PET-OMAD-S (machine-learned potential) predicts that the Al-Sn compound AlSn [P-6m2] (ε = -4.5% along [0001], all other strain components zero) (remark: without LO-TO splitting) has a maximum zone-center phonon frequency (no LO-TO splitting) of 247 cm^-1.
PET-MAD-S 1.6 (machine-learned potential) gives Ta4C3Si [P63/mmc] (remark: without LO-TO splitting) a maximum zone-center phonon frequency (no LO-TO splitting) of 636 cm^-1.
MACE-MPA-0 (machine-learned potential) predicts that ordered Ga0.5Al0.5Sb [P3m1] (remark: without LO-TO splitting) has a maximum zone-center phonon frequency (no LO-TO splitting) of 279 cm^-1.
revPBE predicts that the iridium nickel silicide IrNiSi [P6_3/mmc] (remark: without LO-TO splitting) has a maximum zone-center phonon frequency (no LO-TO splitting) of 384 cm^-1.
PBE+D3(BJ) gives ordered Zr0.5Ti0.5S2 [P-3m1] (biaxially strained by -2.4% in the (0001) plane) (remark: without LO-TO splitting) a maximum zone-center phonon frequency (no LO-TO splitting) of 386 cm^-1.
PBEsol predicts that ordered Al0.25In0.75P [P-43m] (ε = +2% along [110], all other strain components zero) (remark: without LO-TO splitting) has a maximum zone-center phonon frequency (no LO-TO splitting) of 386 cm^-1.
PET-OMat-S (machine-learned potential) predicts that the lanthanum manganese iodide La2Mn2I [P-6m2] (remark: without LO-TO splitting) has a maximum zone-center phonon frequency (no LO-TO splitting) of 226 cm^-1.
PET-OMAD-S+D3(BJ) (machine-learned potential) gives the tin platinum sulfide SnPtS4 [P-3m1] (remark: doubtful: it relaxed to a cell whose proportions differ from the given one's by over 8%; without LO-TO splitting) a maximum zone-center phonon frequency (no LO-TO splitting) of 338 cm^-1.
PBEsol predicts that the calcium titanium oxide CaTiO3 [R-3] (remark: without LO-TO splitting) has a maximum zone-center phonon frequency (no LO-TO splitting) of 691 cm^-1.
PBE+rVV10L predicts that 1T-HfSe2 [P-3m1] (biaxially strained by +1% in the (0001) plane) (remark: without LO-TO splitting) has a maximum zone-center phonon frequency (no LO-TO splitting) of 210 cm^-1.
PBE gives the Nb-Ta compound NbTa2 [P-3m1] (remark: without LO-TO splitting) a maximum zone-center phonon frequency (no LO-TO splitting) of 168 cm^-1.
PET-MAD-S 1.6+D3(BJ) (machine-learned potential) predicts that a two-dimensional crystal of ordered Mo0.5W0.5S2 (under an in-plane biaxial strain of +6%) (remark: without LO-TO splitting) has a maximum zone-center phonon frequency (no LO-TO splitting) of 405 cm^-1.
PBE predicts that a sheet of BN (+1.5% biaxial strain in its plane) (remark: without LO-TO splitting) has a maximum zone-center phonon frequency (no LO-TO splitting) of 1264 cm^-1.
PET-OMat-S (machine-learned potential) predicts that Ag5NBr2 [R-3m] (remark: without LO-TO splitting) has a maximum zone-center phonon frequency (no LO-TO splitting) of 356 cm^-1.
PET-MAD-S 1.6 (machine-learned potential) predicts that the zirconium tin selenide ZrSnSe4 [P-4m2] (remark: without LO-TO splitting) has a maximum zone-center phonon frequency (no LO-TO splitting) of 236 cm^-1.
r2SCAN predicts that tetragonal LaC2 [I4/mmm] (-0.8% strain applied along the [001] axis) (remark: without LO-TO splitting) has a maximum zone-center phonon frequency (no LO-TO splitting) of 1698 cm^-1.
MACE-MPA-0 (machine-learned potential) gives CaF2-type NiSi2 (ε = +2.4% along [001], all other strain components zero) (remark: without LO-TO splitting) a maximum zone-center phonon frequency (no LO-TO splitting) of 263 cm^-1.
GFN1-xTB (tight binding) gives ordered Ge0.25Si0.75 [R3m] (at 1.5 GPa) (remark: without LO-TO splitting) a maximum zone-center phonon frequency (no LO-TO splitting) of 458 cm^-1. When Ge0.25Si0.75 (diamond-type random alloy, Fd-3m) is measured, the highest zone-centre phonon is 502 cm⁻¹ (film, 300 K, Raman scattering).
LDA gives Ge3S2Se [P-3m1] (remark: without LO-TO splitting) a maximum zone-center phonon frequency (no LO-TO splitting) of 263 cm^-1.
MACE-MPA-0+D3(BJ) (machine-learned potential) predicts that Mg2AsCl [P3m1] (biaxially strained by -1.2% in the (0001) plane) (remark: without LO-TO splitting) has a maximum zone-center phonon frequency (no LO-TO splitting) of 324 cm^-1.
PBEsol predicts that L12 PdCu3 [Pm-3m] (-1% biaxial strain in the (111) plane) (remark: without LO-TO splitting) has a maximum zone-center phonon frequency (no LO-TO splitting) of 260 cm^-1.
PBEsol predicts that Sc3BBi [Pm-3m] (remark: without LO-TO splitting) has a maximum zone-center phonon frequency (no LO-TO splitting) of 517 cm^-1.
PET-OMat-S (machine-learned potential) gives Fe2CoMnB4 [Pm] (remark: without LO-TO splitting) a maximum zone-center phonon frequency (no LO-TO splitting) of 745 cm^-1.
PBE predicts that 2H-Si (biaxially strained by -1% in the (10-10) plane) (remark: without LO-TO splitting) has a maximum zone-center phonon frequency (no LO-TO splitting) of 508 cm^-1. Experiment gives unstrained Si (4-layer polytype, P63/mmc) a highest zone-centre phonon of 516 cm⁻¹ (powder, Raman at room temperature).